First-principles data

When B$_{3}$AlN$_{2}$P$_{2}$ (space group P3m1) is calculated with r2SCAN (remark: doubtful), the electron effective mass is 0.32 electron masses.
When TiNbO$_{4}$ (space group P2$_{1}$) is calculated with MACE-MPA-0 (machine-learned potential), the volume is 10.7 Å³ per atom.
When Rb$_{2}$Sn$_{2}$O$_{3}$ (space group R-3m) is calculated with HSE06@PBE, the theoretical smallest direct gap is 1.891 eV.
We ran PBE on cubic SrF$_{2}$ ((110) biaxial strain, ε = -0.5%) and found that its lowest optical phonon at the zone centre (negative if imaginary) is 195.2 cm⁻¹ and its mean electronic relative permittivity is 2.219. Measurements on SrF2 (Fm-3m) find an electronic permittivity of 2.07 (on a single crystal).
We ran PBE on Hg$_{4}$S$_{2}$SeTe (space group P3m1) (remark: doubtful) and found that its volume is 30.4 Å³ per atom.
We ran PBEsol on FeIr$_{3}$Sn$_{4}$ (space group R3) (remark: not the ground state) and found that its formation energy is -0.02 eV per atom.
When zincblende BP (ε_[111] = -1.5%, uniaxial) is calculated with LDA, the energy relative to the unstrained cell is 3.460 meV/atom and the uniaxial stress, positive in tension is -6.604 GPa.
We ran PBE on rocksalt TiN ((110) biaxial strain, ε = +3%) and found that its theoretical band gap is 0.00 eV. Experiment gives unstrained TiN (rock-salt (B1), Fm-3m) a band gap of 0 eV (a metal, no gap).